Calculated properties

DFT-r2SCAN run on MgHf2TiN4 (No. 187) finished: V/N = 11 Å3/atom
DFT-r2SCAN run on BeSi2C3 (No. 194) finished: V/N = 9 Å3/atom
DFT-r2SCAN run on CePt3 (No. 221) finished: V/N = 18 Å3/atom
DFT-HSE06 run on In12Ga11Si2P23 (No. 156) finished: V/N = 23 Å3/atom
DFT-r2SCAN run on Cu2Au5 (No. 15) finished: V/N = 16 Å3/atom
DFT-r2SCAN run on Li2WO4 (No. 227) finished: V/N = 11 Å3/atom; vs observed: Li2WO4 (C2/c): volume 10.36 Å³/atom (diffraction)
r²SCAN+U run on Ce7Cu2O16 (No. 70) finished: V/N = 13 Å3/atom
DFT-r2SCAN run on Ti4Ge3 (No. 220) finished: V/N = 16 Å3/atom
DFT-r2SCAN run on UMo26 (No. 229) finished: V/N = 16 Å3/atom
DFT-HSE06 run on AgMg6GaS8 (No. 8) finished: V/N = 23 Å3/atom
DFT-r2SCAN run on Pd3Ge2 (Pnma) finished: V/N = 16 Å3/atom
r²SCAN+rVV10 run on PtAu2 (No. 164) finished: V/N = 16 Å3/atom
DFT-r2SCAN run on RuPt (No. 166) finished: V/N = 14 Å3/atom
r²SCAN+rVV10 run on GeAsS3F (C2/m) finished: V/N = 23 Å3/atom
DFT-r2SCAN run on BaLaCu4 (No. 191) finished: V/N = 23 Å3/atom
DFT-r2SCAN run on NaBa4O4 (I4/m) finished: V/N = 24 Å3/atom
r²SCAN+rVV10 run on MgBe2Te3 (Cc) finished: V/N = 26 Å3/atom
DFT-PBEsol run on Pb3Ti4O12 (No. 148) finished: V/N = 14 Å3/atom
r²SCAN+rVV10 run on Ni2Te3Se (P63mc) finished: V/N = 22 Å3/atom
DFT-r2SCAN run on Zr2FeSi2 (No. 12) finished: V/N = 16 Å3/atom
DFT (LDA) run on KAg2Au3 (No. 65) finished: V/N = 20 Å3/atom
DFT-r2SCAN run on Ba3SnIr2O9 (No. 194) finished: V/N = 14 Å3/atom
DFT-r2SCAN run on KZr5Se6 (P-6m2) finished: V/N = 22 Å3/atom
r²SCAN+rVV10 run on W2Re3O2N8H5 (No. 8) finished: V/N = 9 Å3/atom
r²SCAN+rVV10 run on In4Ga3O9(AsO4) (No. 146) finished: V/N = 13 Å3/atom
r²SCAN+rVV10 run on Hf4Nb8TlSi12Sb8Te4 (I4/mmm) finished: V/N = 20 Å3/atom
r²SCAN+U run on W2Sb4O13 (No. 1) finished: V/N = 13 Å3/atom
optB86b-vdW run on InF (No. 63) finished: V/N = 21 Å3/atom
DFT-PBEsol run on Sc3AsTe (No. 62) finished: V/N = 21 Å3/atom
r²SCAN+rVV10 run on Dy2Hf2O7 (No. 227) finished: V/N = 13 Å3/atom
r²SCAN+rVV10 run on Li2Ca2MgSn2Te6 (No. 166) finished: V/N = 29 Å3/atom
DFT-r2SCAN run on K2NaCuGeSi3 (No. 31) finished: V/N = 27 Å3/atom